Computed values

According to AM05, CsTe3TmZn in Cmcm has a formation energy from the elements of -1.05 eV per atom.

In experiments on Li2MoO4 (R-3), the formation enthalpy is -1520 kJ/mol, or -2.251 eV/atom (298.15 K, National Bureau of Standards evaluation of thermochemical measurements). According to SCAN, lithium molybdate in R-3 has a formation energy from the elements of -2.34 eV per atom.

Experimentally, CaC2 (I4/mmm) has a formation enthalpy of -14.1 kcal/mol (tetragonal). At the PET-MAD (a learned potential that was trained on r2SCAN), at its own relaxed structure and not DFT's level, calcium carbide in I4/mmm shows a formation energy from the elements of -0.13 eV per atom.

When Bi4GeTe7 (P-3m1) is measured, the formation enthalpy is -0.165 eV/atom. At the PBE+D3 level, Bi4GeTe7 in P-3m1 shows a formation energy from the elements of -0.21 eV per atom.

Experimentally, KI (Fm-3m) has a formation enthalpy of -327.9 kJ/mol (compiled standard enthalpy). According to r2SCAN+D3, KI in Fm-3m has a formation energy from the elements of -1.72 eV per atom.

At the vdW-DF-cx level, chalcopyrite AgAlS2 in I-42d shows a formation energy from the elements of -0.77 eV per atom.

Experimentally, CuZn (Pm-3m) has a formation enthalpy of -23.9 kJ/mol. According to revPBE, beta-brass (CuZn) has a formation energy from the elements of -0.09 eV per atom.

When Sn2S3 (Pnma) is measured, the formation enthalpy is -63 kcal/mol (298 K). At the vdW-DF3-opt2 level, ottemannite Sn2S3 in Pnma shows a formation energy from the elements of -0.48 eV per atom.

When WO2 (P21/c) is measured, the formation enthalpy is -589.5 kJ/mol (298.15 K). At the revTPSS level, monoclinic WO2 in P21/c shows a formation energy from the elements of -1.86 eV per atom.

At the vdW-DF3-opt2 level, AlAu2Hf in Fm-3m shows a formation energy from the elements of -0.53 eV per atom.

At the B3LYP level, cubic silicon pyrophosphate in Pa-3 shows a formation energy from the elements of -2.41 eV per atom.

As measured, MgTiO3 (R-3) has a formation enthalpy of -1570 kJ/mol (298 K, Kubaschewski's thermochemical tables). According to RPA, geikielite (magnesium titanate) in R-3 (r2SCAN-optimized structure) (remark: from hcp Ti) has a formation energy from the elements of -3.19 eV per atom.

At the BLYP level, S11Ta2Tl4 in P-1 (remark: it relaxed far from the starting structure) shows a formation energy from the elements of -0.64 eV per atom.

As measured, TeCl4 (C2/c) has a formation enthalpy of -326.4 kJ/mol, or -0.6766 eV/atom (298 K). At the B3LYP level, tellurium tetrachloride in C2/c (remark: it relaxed far from the starting structure) shows a formation energy from the elements of -0.61 eV per atom.

In the lab, TmAs (Fm-3m) shows a formation enthalpy of -72.8 kcal/mol (NaCl structure). At the PBE+D3 level, rock-salt TmAs in Fm-3m shows a formation energy from the elements of -1.55 eV per atom.

Experiment gives TiB2 (P6/mmm) a formation enthalpy of -323.9 kJ/mol. At the r2SCAN+D3 level, hexagonal titanium diboride shows a formation energy from the elements of -1.15 eV per atom.

At the DFT (r2SCAN) level, potassium blue bronze (K3Mo10O30) shows a formation energy from the elements of -2.16 eV per atom.

In experiments on CdGeAs2 (I-42d), the formation enthalpy is -64.8 kJ/mol. At the AM05 level, chalcopyrite cadmium germanium arsenide shows a formation energy from the elements of -0.07 eV per atom.

At the DFT-PBEsol level, GeIn2Li2Se6 in Cc shows a formation energy from the elements of -0.67 eV per atom.

At the B3LYP level, GGG (gadolinium gallium garnet) shows a formation energy from the elements of -2.73 eV per atom.

At the DFT-PBEsol level, RbPSe6 in Pca21 shows a formation energy from the elements of -0.34 eV per atom.

In the lab, EuO (Fm-3m) shows a formation enthalpy of -592 kJ/mol (298 K). At the r2SCANh level, rocksalt europium monoxide shows a formation energy from the elements of -2.98 eV per atom.

In the lab, CuFeO2 (R-3m) shows a formation enthalpy of -512.9 kJ/mol, or -1.329 eV/atom (298 K, Kubaschewski's thermochemical tables). At the RPBE level, delafossite cuprous ferrite in R-3m shows a formation energy from the elements of -0.82 eV per atom.

According to rVV10, tetrapotassium hexaniobate in Pna2_1 has a formation energy from the elements of -2.77 eV per atom.

According to r2SCAN+D4, Heusler MnRu2Si has a formation energy from the elements of -0.59 eV per atom.

At the BLYP level, HfAu in P4/nmm shows a formation energy from the elements of -0.55 eV per atom.

At the DFT-PBEsol level, A15 niobium-germanium shows a formation energy from the elements of -0.33 eV per atom.

Experiment gives Li2Te (Fm-3m) a formation enthalpy of -355.64 kJ/mol, or -1.2287 eV/atom (298.15 K). At the DFT (LDA) level, antifluorite Li2Te in Fm-3m shows a formation energy from the elements of -1.07 eV per atom.

According to r2SCAN+rVV10, AgBiP2Se6 in R-3 has a formation energy from the elements of -0.24 eV per atom.

Experiment gives ZnO (P63mc) a formation enthalpy of -83.17 kcal/mol (powder, 298 K, inactive, BET 0.5 m2/g). According to revPBE, wurtzite ZnO in P63mc has a formation energy from the elements of -1.31 eV per atom.

According to vdW-DF3-opt2, Li2MoO6Te in P2_1/c has a formation energy from the elements of -1.96 eV per atom.

In the lab, MnTiO3 (R-3) shows a formation enthalpy of -1354 kJ/mol (298 K). At the LAK level, manganese titanate-I shows a formation energy from the elements of -2.90 eV per atom.